First-principles data

DFT (r2SCAN) run on Al4Au8CaSr3 (Imm2, orthorhombic) finished: volume = 23 Å³ per atom
MACE-MPA-0 (machine-learned potential) run on orthorhombic BaCu2Se2 finished: volume = 22 Å³ per atom [measured: volume 21.78 Å³/atom (diffraction)]
DFT (r2SCAN) run on B6HfTa4 (P2/m, monoclinic) finished: volume = 11 Å³ per atom
GAM run on AlIr3NbSi (I4/mmm, tetragonal) finished: volume = 14 Å³ per atom
MACE-MPA-0 (machine-learned potential) run on indium vanadate (I41/a, tetragonal) finished: volume = 11 Å³ per atom [measured: InVO4 (Cmcm): volume 13.53 Å³/atom (diffraction)]
MACE-MPA-0 (machine-learned potential) run on Ir2NbTa4W3 (Amm2, orthorhombic) finished: volume = 17 Å³ per atom
DFT-PBEsol run on AsK4P3Si2 (Cm, monoclinic) finished: volume = 27 Å³ per atom
DFT-PBEsol run on ZrSn3O8 (Immm) finished: volume = 12 Å³ per atom
DFT (r2SCAN) run on CoV (Pm-3m, cubic) finished: volume = 12 Å³ per atom
rVV10 run on VMn3Te8 (R-3m) finished: volume = 27 Å³ per atom
DFT (r2SCAN) run on Cr4AlGeC2 (P-6m2) finished: volume = 11 Å³ per atom
hybrid DFT (HSE06) run on Fe4Co2SnSi (P-4m2) (remark: doubtful) finished: volume = 13 Å³ per atom
MACE-MPA-0+D3(BJ) (machine-learned potential) run on Be2HgZnSe4 (Cm) finished: volume = 21 Å³ per atom
DFT (r2SCAN) run on CdGa2GeN4 (I-42m, tetragonal) finished: volume = 12 Å³ per atom
DFT-PBEsol run on CdS3Se2Zn4 (Immm, orthorhombic) finished: volume = 18 Å³ per atom
GFN1-xTB (tight binding) run on Ga2Al2As3Bi (Cm) finished: volume = 26 Å³ per atom
DFT (r2SCAN) run on CdCs4H2Sb2Zn (Pm, monoclinic) finished: volume = 38 Å³ per atom
r²SCAN+D3(BJ) run on PTO (P21/m, monoclinic) finished: volume = 14 Å³ per atom [measured: PbTiO3 (P4mm): volume 12.63 Å³/atom (diffraction)]
DFT-PBEsol run on BrIPb (P-62m, hexagonal) finished: volume = 31 Å³ per atom
DFT (r2SCAN) run on CuIn2PSe2 (I-4m2, tetragonal) finished: volume = 25 Å³ per atom
DFT-PBEsol run on manganese aluminum boride MAB phase finished: volume = 9 Å³ per atom [measured: volume 9.35 Å³/atom (diffraction)]
DFT-PBEsol run on S3TiV (P21/m, monoclinic) finished: volume = 16 Å³ per atom
SevenNet-0 (machine-learned potential) run on AgAs8Ba4Cu4Li3 (I-42m, tetragonal) finished: volume = 21 Å³ per atom
hybrid DFT (HSE06) run on K2S3Se5Sn4 (P1, triclinic) finished: volume = 33 Å³ per atom